How well do first-principles methods describe CdIn4I6 (P4/mnc)?

### Volume
| source | value | notes |
|---|---|---|
| lab | 36.39 Å³/atom | diffraction |
| HSEsol | 34.97 Å³/atom | calculated |
| r²SCAN+rVV10 | 35.53 Å³/atom | calculated |
| DFT (r2SCAN) | 37.46 Å³/atom | calculated |